{"compound": "MgSiO3 post-perovskite", "space_group": "Cmcm", "method": "WC", "computed bandgap energy [eV]": 5.0, "observed": "MgSiO3 (enstatite, Pbca): band gap 8.8 eV (300 K, normal-incidence specular reflectance)"}
{"compound": "ZrNbV4", "space_group": "Cm", "method": "HSE06 hybrid DFT", "DOS within ~0.4 eV of EF [states/eV per atom]": 0.995}
{"compound": "V8CrW3", "space_group": "C2/m", "method": "PBEsol+DMFT", "long-time d-shell moment in the paramagnet (maximum over sites) [μB]": 0.240, "largest unscreened (instantaneous) d-shell local moment [μB]": 1.946, "effective mass enhancement": 1.252}
{"compound": "Rb2SiSb2", "space_group": "Ibam", "method": "HSE06 hybrid DFT", "cell volume per atom [Å^3/atom]": 40}
{"compound": "RbVBr3", "space_group": "P63/mmc", "system": "-0.75% [1-100] uniaxial strain", "method": "DFT (PBEsol)", "cell volume per atom [Å^3/atom]": 29, "observed": "unstrained RbVBr3 (P63/mmc): volume 29.85 Å³/atom (diffraction)"}
{"compound": "NbS", "space_group": "P-6m2", "method": "r2SCAN meta-GGA", "unit cell dimension a [Å]": 3.301, "lattice parameter c [Å]": 3.313, "mass density [g/cm3]": 6.639, "average nearest-neighbor distance [Å]": 2.525, "shortest S–X distance (X in the first shell) [Å]": 2.525, "maximum first-shell S–neighbour separation r_max [Å]": 2.525, "observed": "a = 3.32, c = 3.23 Å (WC type, S-poor, in equilibrium with Nb, X-ray powder diffraction)"}
{"compound": "C4H8N10O8", "space_group": "P-1", "system": "under 1 GPa", "method": "PET-OMat-S+D3(BJ) (machine-learned potential)", "lowest optical phonon frequency at Γ (imaginary shown as negative) [1/cm]": 73.10}
{"compound": "WAl5", "space_group": "R32", "system": "+2% biaxial strain in (10-10), no Poisson relaxation", "method": "r2SCAN meta-GGA", "average nearest-neighbor distance [Å]": 2.753, "shortest W–X distance (X in the first shell) [Å]": 2.756, "maximum first-shell W–neighbour separation r_max [Å]": 2.873}
{"compound": "Sc5PSe4", "space_group": "I4/m", "system": "at 2 GPa", "method": "r2SCAN meta-GGA", "DOS within ~0.2 eV of EF [states/eV per atom]": 0.466}
{"compound": "Co4Ni3Pd", "space_group": "P2/m", "method": "OFR2", "DOS within ~0.2 eV of EF [states/eV per atom]": 0.970, "spin polarization near the Fermi level [%]": -70.74, "maximum atom-resolved spin moment [μB]": 1.793}
{"compound": "UCo2Si2", "space_group": "Fmmm", "system": "(001) biaxial strain, ε = +1%", "method": "r2SCAN meta-GGA", "remark": "doubtful", "cell volume per atom [Å^3/atom]": 15}
{"compound": "Rb2Sn2PBi", "space_group": "P3m1", "method": "DFT (PBEsol)", "Hill-averaged shear modulus GH [GPa]": 11.76, "E_Hill [GPa]": 30.43, "single-crystal elastic constant C11 [GPa]": 39.51, "single-crystal elastic constant C12 [GPa]": 19.96, "single-crystal elastic constant C13 [GPa]": 16.47, "single-crystal elastic constant C33 [GPa]": 36.78}
{"compound": "Ni3Pd3Ga2", "space_group": "Pmmm", "method": "MACE-MPA-0 (machine-learned potential)", "cell volume per atom [Å^3/atom]": 13}
{"compound": "Sn3Ge2Si7", "space_group": "P3m1", "system": "+2% biaxial strain in the (11-20) plane", "method": "r2SCAN+SOC", "energy relative to the unstrained structure [meV atom⁻¹]": 9.761, "direction-averaged in-plane stress σip (positive for tension) [GPa]": 3.174}
{"compound": "NaScSe2", "space_group": "P63/mmc", "system": "lattice fixed to that of NaScS2", "method": "PET-OMAD-S (machine-learned potential)", "bulk elastic modulus [GPa]": 77}
{"compound": "NaAlSnPbO6", "space_group": "R3", "method": "r2SCAN meta-GGA", "cell volume per atom [Å^3/atom]": 12}